Computed values

compound & symmetry & case & theory & remark & result & experiment \\
\hline
HfTiN2 & P4/mmm & (110) surface, 8.8 Å film & PBEsol & - & electron work function 2.38 eV & - \\
Na3SbO4 (trisodium antimonate) & P2/c & - & HSE06@PBE & - & calculated bandgap energy 4.01 eV & - \\
InAl4P3As2 & R3m & (11-20) surface, 4.0 Å film & LAK & doubtful: it includes the strain energy of another functional's geometry & surface energy 0.70 J/m² & - \\
MnPtS4 & - & sheet & PBE & - & magnetic moment per atom 0.50 μB per atom & - \\
BaC2N2S2 & C2/c & neutral Vac_N center, 28-atom cell, from the pure elements & rSCAN & doubtful: it includes the strain energy of another functional's geometry & E_f 3.60 eV & - \\
SnF4 (tin tetrafluoride) & I4/mmm & sheet, 1 layer & r2SCAN+rVV10 & - & electron affinity 6.13 eV & - \\
HfZrO4 & I41/a & (110) surface, 7.2 Å film & HSE06@PBE & - & electron affinity 1.65 eV & - \\
Sb4SeS5 & Cm & sheet, 2 layers & PBE0@PBE & - & calculated minimum vertical band gap 1.216 eV & - \\
Cd8Zn3HgS2Se10 & P1 & Sb_Se center (site 4 of 10), 1 in 10 & PBE & doubtful & total spin magnetic moment of the cell 0.223 μ_B; max. atomic spin moment ms 0.041 μ_B & - \\
hcp ruthenium metal & - & (0001) surface, 12.9 Å film & LDA & - & electron work function 5.13 eV & work function 5.4 eV (hcp, single crystal, (0001) face) \\
ReSTe & F-43m & (001) surface, 5.1 Å film & SCAN & - & electron work function 4.87 eV & - \\
orthorhombic TiNiSi & - & - & PBE & - & V/N 13.2 A^3/atom & volume 13.19 Å³/atom (diffraction) \\
fcc metallic rhodium & - & - & LDA & - & density of states within about 0.2 eV of the Fermi energy 1.349 states/eV per atom; average electron speed at the Fermi level 5.925 10⁵ m/s & - \\
Ga4TeSeS2 & - & sheet & PBE & doubtful & ionization potential (IP) 5.23 eV & - \\
ZnGeN2 (zinc germanium dinitride) & P3m1 & (11-20) surface, 4.8 Å film & PBEsol & doubtful: it includes the strain energy of another functional's geometry & surface energy 1.38 J/m² & - \\
AlBN2 & P3m1 & - & HSE06 & - & calculated minimum vertical band gap 6.504 eV & - \\
ScInN2 & R-3m & Mg substituting for In, under +1.6% of biaxial strain in the (0001) plane ({111} on the underlying cubic axes), 1 in 7 & PBEsol & doubtful & total spin magnetic moment of the cell 0.240 μ_B; max. atomic spin moment ms 0.017 μ_B & - \\
CuO (copper(II) oxide) & P42/mmc & - & LDA & - & V/N 10.3 A^3/atom & CuO (C2/c): volume 9.85 Å³/atom (diffraction) \\
SrAuSi3 & I4mm & (100) surface, 4.4 Å film & PBEsol & - & density of states within about 0.2 eV of the Fermi energy 0.533 states/eV per atom & - \\
Ru2B3 & P63/mmc & neutral H_i center, 40-atom cell & PBE & - & density of states within about 0.4 eV of the Fermi energy 0.226 states/eV per atom & - \\
W2HfSnS8 & Pmm2 & - & LDA & - & formation enthalpy -0.79 eV per atom & - \\
Co4Pd & Immm & - & PBE & - & magnetic moment per atom 1.43 μB per atom & - \\
Tl2Ga2SeTeS2 & Pma2 & - & PBEsol & doubtful: the cell and its end members may not have kept one structure & mixing enthalpy with respect to Pma2 Tl2Ga2SeTe3 and Pma2 Tl2Ga2SeS3 14.82 meV per atom & - \\
MnFe2Ni3 & Pmmm & (110) surface, 6.1 Å film & PBEsol & - & spin polarisation of the electronic states near the Fermi level -37.69 %; max. atomic spin moment ms 3.542 μ_B & - \\
PbMg2IBr5 & Pm & - & PBE+D3(BJ) & - & directional harmonic mean hole mass ⟨1/mh*⟩⁻¹ 1.709 m₀; mixing enthalpy with respect to R3m PbMg2I6 and R3m PbMg2Br6 10.72 meV per atom & - \\
InAl3AsPSb2 & Pmm2 & neutral Al-on-In antisite, 32-atom cell, from the pure elements & PBE & - & E_f -0.39 eV & - \\
PtPdRu2Ni2Si3 & Amm2 & - & MACE-MPA-0 (machine-learned potential) & - & formation enthalpy -0.54 eV per atom & - \\
LaCu2In & - & (110) film, about 7 Å thick & PBEsol & - & electron work function 3.23 eV & - \\
LaRu4P12 & Im-3 & - & r2SCAN & - & lattice parameter a 8.084 Å & a = 8.056 Å \\
K4I2BrCl & I4/mmm & - & PBEsol & - & V/N 33.5 A^3/atom & - \\
In2O3 (indium sesquioxide) & P3121 & (0001) surface, 9.8 Å film & PBE & - & ionization potential (IP) 6.86 eV & In2O3 (Ia-3): ionisation energy 8.15 eV \\
Ge3Si3N8 & C2 & neutral Vac_Si center (site 2 of 2), 28-atom cell, from the pure elements & SevenNet-l3i5 (machine-learned potential) & - & E_f 10.18 eV & - \\